HfTiZr2O8 in P-42m, #111 by PET-OMat-S (machine-learned potential) → atomic volume 11.0 A^3/atom
ilmenite-type ZnSiO3 in R-3, #148, neutral Si antisite on the Zn site (Si_Zn), 40-atom supercell, referenced to the pure elements by PBE → defect formation energy 2.30 eV
CsScBr3 in Pm-3m by PBEsol → DOS near EF (about ±0.4 eV) 0.529 states/eV per atom, GH 17.48 GPa, isotropic Young's modulus in the Voigt–Reuss–Hill (VRH) scheme 44.47 GPa, C11 67.38 GPa, C12 15.07 GPa, C44 13.27 GPa
Ag, neutral interstitial N (N_i), 27-atom supercell, referenced to the pure elements by PBEsol → defect formation energy 3.12 eV
WMo2ReSe8 in Pmm2, #25, neutral Re antisite on the Mo site (Re_Mo) (site 1 of 2), 24-atom supercell by rev-vdW-DF2 → DOS near EF (about ±0.4 eV) 0.343 states/eV per atom
Ni2Cl3Br in C2/m, #12, freestanding sheet, 2 layers thick by rev-vdW-DF2 (remark: doubtful) → electron band mass 1.38 m₀
SnGeSi2O8 in Pm, #6 by PBE0 → calculated widest band gap in the vicinity of the Fermi level 4.969 eV, calculated energy of the lowest unoccupied state relative to the highest occupied state 4.969 eV
beta-GaS in P63/mmc, sheet, 3 layers by HSE06@PBE → calculated bandgap 2.60 eV; vs measured: GaS (beta-GaS, hexagonal layered, P63/mmc): band gap = 2.44 eV (few layers, 10.3 nm, spectroscopic imaging ellipsometry)
wurtzite CdSe in P63mc, (11-20) surface, 8.6 Å film by PBEsol → electron affinity 4.27 eV; vs measured: CdSe (hexagonal, P63mc): electron affinity = 4.95 eV
Ba2ZrSnO6 in Fm-3m, neutral O vacancy, 40-atom cell by B3LYP → calculated widest band gap in the vicinity of the Fermi level 3.801 eV, calculated energy of the lowest unoccupied state relative to the highest occupied state 3.801 eV; vs measured: undoped BaZr0.5Sn0.5O3 (alloy, Pm-3m): band gap = 4.2 eV (UV-vis diffuse reflectance at room temperature)
Heusler TiCo2Sn, (110) surface plane, 6.4 Å thick by PBEsol → DOS near EF (about ±0.2 eV) 0.695 states/eV per atom, largest local magnetic moment (spin contribution) 0.073 μB
SnCuO2 in P4mm, Mg substituting for Cu, 1 in 8 by LDA (remark: doubtful: it includes the strain energy of another functional's geometry) → substitution energy E_sub -3.89 eV
LiSr2Ca2GaAs4 in Cm by PET-OMat-S (machine-learned potential) → E_form -0.97 eV atom⁻¹
Ge3SiC in R3m, #160, Sb-for-Si substitution (Sb_Si) (site 1 of 2), 1/8 substitution by SevenNet-l3i5 (machine-learned potential) (remark: doubtful: it relaxed to a cell whose proportions differ from the given one's by over 8%) → substitution energy E_sub 0.81 eV
In2AsSb in P3m1, #156 by PBEsol → atomic volume 31.1 A^3/atom
SnMgO2 in Aem2, #39, freestanding sheet, 2 layers thick by LDA (remark: doubtful: the cell isn't fully relaxed) → electron band mass 0.56 m₀
Ca3Ag in Pm-3m, #221 by PET-OMat-S (machine-learned potential) (remark: doubtful: the cell and its end members may not have kept one structure) → enthalpy of mixing ΔH_mix with respect to pure Fm-3m calcium and Fm-3m silver -62.03 meV atom⁻¹
Li3Cl2I in I4/mmm, #139, (110) surface plane, 13.7 Å thick by WC → surface energy γ 0.03 J/m^2
In3PAs2 in P3m1, #156 by r2SCAN → calculated min. direct gap 0.370 eV; vs measured: In3PAs2 (alloy, F-43m): band gap = 0.7 eV (0 K, transmission edge and photoluminescence)
TaMo in Cmmm, #65, (100) surface plane, 11.2 Å thick by PBE → calculated bandgap 0.00 eV
Mg2SnSiN4 in I-4, #82, (100) surface plane, 4.7 Å thick by PBE+D3 → electron affinity 3.34 eV
CaF2, (010) surface slab, approx. thickness 8 Å, H instead of the outermost F by LDA → electron affinity 2.69 eV
SnSi4 in Cm, #8, neutral Si vacancy defect (Vac_Si) (site 7 of 8), 30-atom supercell by SCAN → calculated energy of the lowest unoccupied state relative to the highest occupied state 0.000 eV
Ti2HfCN2 in P3m1, #156, vanadium-for-Ti substitution (next to 3 C and 3 N), 25% V doping by r2SCAN → DOS near EF (about ±0.4 eV) 0.382 states/eV per atom
stishovite (SiO2) in P42/mnm, #136, (001) surface plane, 8.1 Å thick by PBE → VBM depth below vacuum 6.81 eV; vs measured: SiO2 (amorphous): ionisation energy = 9.4 eV
Mo2Cr in I4/mmm, (110) surface, 6.5 Å film by r2SCAN (remark: doubtful: it includes the strain energy of another functional's geometry) → surface energy γ 3.09 J/m^2
Ba6N2AsP in Fm-3m, #225 by WC → E_form -0.74 eV atom⁻¹
B2 YAu in Pm-3m by r2SCAN → calculated bandgap 0.00 eV
SiP, freestanding sheet by WC → VBM depth below vacuum 5.60 eV
AlBSb2 in R3m, zinc substitutional on boron, 1 in 7 by SevenNet-0 (machine-learned potential) → substitution energy E_sub -1.33 eV
Ga2TeSe, freestanding sheet by PBE (remark: doubtful) → VBM depth below vacuum 5.45 eV
PtNiAl2 in Pmn21, #31, (100) surface plane, 4.1 Å thick by PBEsol → work function 4.79 eV